TaHfC2 (R3m) by HSE06 → average volume per atom 12.0 Å^3/atom
PbSe$_{2}$ (Pnnm) by HSE06 → average volume per atom 32.2 Å^3/atom
ordered Sr$_{0.25}$Ca$_{0.75}$Te$_{0.75}$S$_{0.25}$ (Amm2) by PBEsol → average volume per atom 30.0 Å^3/atom
BaAg$_{2}$SnS$_{2}$Se$_{2}$ (C2) by PBEsol → average volume per atom 25.7 Å^3/atom
LaRuCoB$_{2}$ (I-4m2) by optPBE-vdW → average volume per atom 14.8 Å^3/atom
ZrNbMn$_{2}$ (P4/mmm) by rev-vdW-DF2 → average volume per atom 15.0 Å^3/atom
cubic BaNbO$_{3}$ by HSE06 → average volume per atom 13.6 Å^3/atom; vs measured: volume = 13.18 Å³/atom (diffraction)
3R-MoS2 (R3m), +2% uniaxial strain along [0001] by r2SCAN+D3(BJ) → average volume per atom 18.1 Å^3/atom; vs measured: unstrained MoS2 (R3m): volume = 17.73 Å³/atom (diffraction)
VMo (P4/nmm), (4,4) superlattice by HISS → average volume per atom 14.1 Å^3/atom
Pb2SnSTe2 (P3m1), -1.6% biaxial strain in the (0001) plane by r2SCAN → average volume per atom 30.6 Å^3/atom
Ti4S5Te3 (P3m1), -1.2% uniaxial strain along [11-20] by HSE06+D3(BJ) → average volume per atom 20.5 Å^3/atom
cinnabar-type HgSe, +1.5% (11-20) biaxial strain by r2SCAN+D3(BJ) → average volume per atom 26.9 Å^3/atom; vs measured: unstrained HgSe (F-43m): volume = 28.15 Å³/atom (diffraction)
MgHf$_{2}$Rh (P4mm), at p = 6 GPa by optB86b-vdW → average volume per atom 17.9 Å^3/atom
BaZn (P4/mmm) by MACE-MPA-0 (machine-learned potential) → average volume per atom 34.6 Å^3/atom
ScSnTe (P4/nmm), at p = 4 GPa by PBEsol → average volume per atom 23.0 Å^3/atom
RhPt (Pm-3m) by r2SCAN → average volume per atom 14.8 Å^3/atom
ZnSiN2 (R-3m), +1% uniaxial strain along [11-20] by r2SCAN → average volume per atom 8.6 Å^3/atom
Sc$_{2}$Co$_{3}$Ga (R-3m), at p = 2.5 GPa by CHGNet 0.3.0 (machine-learned potential) → average volume per atom 13.9 Å^3/atom
ordered In$_{0.75}$Al$_{0.25}$P$_{0.5}$As$_{0.5}$ (P3m1), -4.5% [1-100] uniaxial strain by GFN1-xTB (tight binding) → average volume per atom 24.9 Å^3/atom
Pd$_{7}$In (I4/mmm), +1% [100] uniaxial strain by PBEsol → average volume per atom 15.1 Å^3/atom
ordered InP$_{0.6}$Sb$_{0.4}$ (R3m) by PBEsol → average volume per atom 28.9 Å^3/atom
SiGe (P3m1), +4.5% biaxial strain in the (0001) plane by HSE06 → average volume per atom 23.0 Å^3/atom
ordered ZnS$_{0.5}$Te$_{0.5}$ (P3m1) by optB88-vdW → average volume per atom 25.0 Å^3/atom
YPtP (P-6m2) by PET-OMat-S (machine-learned potential) → average volume per atom 19.2 Å^3/atom
Pt$_{3}$Rh (Pm-3m), at p = 4 GPa by vdW-DF-C09 → average volume per atom 14.6 Å^3/atom
ordered Mg$_{0.5}$Hg$_{0.5}$Te (P-4m2) by LDA → average volume per atom 33.0 Å^3/atom
Rb$_{2}$HOBr (P2$_{1}$/m) by SevenNet-0 (machine-learned potential) → average volume per atom 27.9 Å^3/atom
AgAl$_{4}$ (I4/mmm) by PBEsol → average volume per atom 16.2 Å^3/atom
Cu$_{3}$AgCl$_{4}$ (I-42m) by GFN1-xTB (tight binding) → average volume per atom 22.2 Å^3/atom
WNi$_{2}$Al (P6$_{3}$/mmc) by WC → average volume per atom 12.8 Å^3/atom
HfThCl$_{8}$ (I-4m2) by r2SCAN+D3(BJ)-ATM → average volume per atom 24.8 Å^3/atom
Mo$_{3}$Ni$_{2}$ (C2/m) by HSE06 → average volume per atom 13.3 Å^3/atom